DFT results

| compound | symmetry | method | bulk modulus B0 [GPa] | experiment |
|---|---|---|---|---|
| C14H10CdN6S2 | P-1, No. 2 | r2SCAN+rVV10 | 16 | - |
| Ag2PdRuF8 | P-1, No. 2 | r2SCAN | 37 | - |
| ZrTiIr | Imma, No. 74 | r2SCAN | 185 | - |
| InMoF6 | Fm-3m, No. 225 | r2SCAN+U | 100 | - |
| Ta5Ni | C2/m, No. 12 | r2SCAN | 207 | - |
| NiTe4O12 | P1, No. 1 | r2SCAN+U | 105 | - |
| Sc3PdAl3Ge2 | P-62m, No. 189 | r2SCAN | 109 | - |
| CoPd3Zn4 | P4/mmm, No. 123 | r2SCAN | 155 | - |
| SnGeSiO6 | P312 | r2SCAN | 248 | - |
| Cs4BrCl3 | Pm-3m | r2SCAN+rVV10 | 15 | - |
| MgAgGa2 | I4/mmm | r2SCAN | 66 | - |
| La6S5 | C2/m, No. 12 | r2SCAN+rVV10 | 73 | - |
| BaMn2O3 | Immm, No. 71 | r2SCAN+U | 112 | - |
| Y3SnSe2 | Immm, No. 71 | r2SCAN+rVV10 | 72 | - |
| NbRhPdPt | I-4m2, No. 119 | r2SCAN | 252 | - |
| La4YSn3 | I4/mcm, No. 140 | r2SCAN | 50 | - |
| Sr6PtAu5 | Cmmm, No. 65 | r2SCAN | 46 | - |
| RbTeS3 | P-1, No. 2 | r2SCAN+rVV10 | 14 | - |
| zinc tin antimonide | P-4m2, No. 115 | r2SCAN+rVV10 | 50 | ZnSnSb2 (I-42d): bulk modulus 52.6 GPa (polycrystal, from pulse-echo speeds of sound extrapolated to zero porosity) |
| Ca5Zn2Ga | I4/mcm, No. 140 | r2SCAN | 32 | - |
| Ba3SrS | Pm-3m, No. 221 | r2SCAN+rVV10 | 18 | - |
| Ca2TiTaO6 | C2/m, No. 12 | r2SCAN+U | 175 | - |
| Ba3SnP4 | Pnma, No. 62 | r2SCAN+rVV10 | 39 | - |
| Sr3VN3 | Cmcm, No. 63 | r2SCAN | 77 | - |
| gadolinium indate | P6_3cm, No. 185 | r2SCAN | 154 | - |
| Ni2Si | Cmcm | r2SCAN | 222 | Ni2Si (orthorhombic Pbnm, Pnma): bulk modulus 147 GPa (x-ray diffraction) |
| TiW2Si6 | C222, No. 21 | r2SCAN | 206 | - |
| Ba2GaBiO | P2_1/m, No. 11 | r2SCAN+rVV10 | 36 | - |
| eta-W4Ni2C | - | r2SCAN | 329 | - |
| Ca2FePtO6 | C2/m | r2SCAN+U | 172 | - |
| Ba2SrCaAu | P4/mmm, No. 123 | r2SCAN | 18 | - |
| Sc3PdPt2 | P-3m1, No. 164 | r2SCAN | 140 | - |